{"formula": "monoclinic MoVSe4", "sg": "#6", "xc": "r2SCAN+D3(BJ)", "a-axis length [Å]": 5.762, "lattice parameter b [Å]": 3.311, "unit-cell parameter c [Å]": 6.567, "crystallographic density Dx [g/cm3]": 6.420, "⟨dNN⟩ [Å]": 2.485, "β (conventional cell) [degrees]": 107.2}
{"formula": "hexagonal Nb5Si3", "sg": "#193", "case": "gadolinium atom occupying a niobium lattice site (Gd_Nb) (8-fold site), 1 in every 20 substituted", "xc": "DFT (PBEsol)", "a-axis length [Å]": 7.544, "unit-cell parameter c [Å]": 5.260, "mean distance between the dopant and its 8 nearest neighbours [Å]": 2.733, "relative change in volume per atom [%]": 1.665}
{"formula": "orthorhombic Ni5B3", "sg": "#69", "xc": "DFT (PBEsol)", "a-axis length [Å]": 7.266, "lattice parameter b [Å]": 7.267, "unit-cell parameter c [Å]": 10.16}
{"formula": "rhombohedral CdSnAsSb", "sg": "#160", "xc": "DFT (r2SCAN)", "a-axis length [Å]": 4.476, "unit-cell parameter c [Å]": 21.89, "crystallographic density Dx [g/cm3]": 5.609, "⟨dNN⟩ [Å]": 2.662, "shortest interatomic distance [Å]": 2.573}
{"formula": "cubic Sc4C3", "sg": "#220", "case": "silver atom occupying a scandium lattice site (Ag_Sc), 1 in every 16 substituted", "xc": "DFT (r2SCAN)", "a-axis length [Å]": 7.190, "mean distance between the dopant and its 3 nearest neighbours [Å]": 2.277, "relative change in volume per atom [%]": -0.644}
{"formula": "orthorhombic TmSeO3Cl", "sg": "#62", "xc": "DFT (PBEsol)", "a-axis length [Å]": 7.110, "lattice parameter b [Å]": 6.892, "unit-cell parameter c [Å]": 8.702, "crystallographic density Dx [g/cm3]": 5.162, "⟨dNN⟩ [Å]": 1.947, "shortest interatomic distance [Å]": 1.686}
{"formula": "trigonal KAgZrF6", "sg": "#149", "xc": "DFT (PBEsol)", "a-axis length [Å]": 5.995, "unit-cell parameter c [Å]": 5.380}
{"formula": "η-Nb3Cr3C", "case": "molybdenum atom occupying a niobium lattice site (Mo_Nb), 1 in every 12 substituted", "xc": "DFT (r2SCAN)", "a-axis length [Å]": 11.47, "mean distance between the dopant and its 2 nearest neighbours [Å]": 2.129, "relative change in volume per atom [%]": -0.713}
{"formula": "zircon-type ScVO4", "case": "iron atom occupying a vanadium lattice site (Fe_V), 12.5% Fe-doped", "xc": "hybrid DFT (HSE06)", "a-axis length [Å]": 6.769, "unit-cell parameter c [Å]": 6.102, "mean distance between the dopant and its 4 nearest neighbours [Å]": 1.686, "relative change in volume per atom [%]": -0.102}
{"formula": "Mn6CoGe", "sg": "C2/m", "xc": "DFT (r2SCAN)", "remark": "doubtful", "a-axis length [Å]": 7.173, "lattice parameter b [Å]": 4.143, "unit-cell parameter c [Å]": 7.181, "crystallographic density Dx [g/cm3]": 7.611, "⟨dNN⟩ [Å]": 2.491, "mean Mn–neighbor distance (8 nearest neighbors) [Å]": 2.539}
{"formula": "tetragonal Ti3Pd5", "sg": "#123", "case": "beryllium atom occupying a palladium lattice site (Be_Pd) (next to 2 Pd and 8 Ti), 5% Be-doped", "xc": "DFT (r2SCAN)", "a-axis length [Å]": 3.264, "unit-cell parameter c [Å]": 11.43, "mean distance between the dopant and its 10 nearest neighbours [Å]": 2.743, "relative change in volume per atom [%]": -0.815}
{"formula": "GaS", "sg": "R-3m", "xc": "r2SCAN+rVV10", "a-axis length [Å]": 3.589, "unit-cell parameter c [Å]": 23.26, "lab value": "a = 3.605, c = 23.45 Å (3-layer polytype, powder X-ray diffraction)"}
{"formula": "tetragonal GdB4", "sg": "#127", "case": "zirconium atom occupying a gadolinium lattice site (Zr_Gd), 1 in every 8 substituted", "xc": "DFT (PBEsol)", "a-axis length [Å]": 7.064, "unit-cell parameter c [Å]": 3.993, "mean distance between the dopant and its 18 nearest neighbours [Å]": 2.783, "relative change in volume per atom [%]": -1.227}
{"formula": "PtNiCuAl", "sg": "Pmmm", "case": "Fe substituting for Ni, 1 in 8", "xc": "DFT (PBEsol)", "a-axis length [Å]": 3.536, "lattice parameter b [Å]": 3.744, "unit-cell parameter c [Å]": 3.778, "mean distance between the dopant and its 12 nearest neighbours [Å]": 2.623, "relative change in volume per atom [%]": 0.409}
{"formula": "monoclinic Hg2Mg3SSe4", "sg": "#8", "xc": "DFT (r2SCAN)", "a-axis length [Å]": 7.343, "lattice parameter b [Å]": 4.243, "unit-cell parameter c [Å]": 17.39, "crystallographic density Dx [g/cm3]": 5.089, "⟨dNN⟩ [Å]": 2.563, "mean Se–neighbor distance (4 nearest neighbors) [Å]": 2.604}
{"formula": "rhombohedral CdZn3S2Te2", "sg": "#160", "case": "gallium atom occupying a zinc lattice site (Ga_Zn) (next to 1 S and 3 Te), 1 in every 12 substituted", "xc": "DFT (r2SCAN)", "a-axis length [Å]": 4.155, "unit-cell parameter c [Å]": 41.23, "mean distance between the dopant and its 4 nearest neighbours [Å]": 2.571, "relative change in volume per atom [%]": 1.423}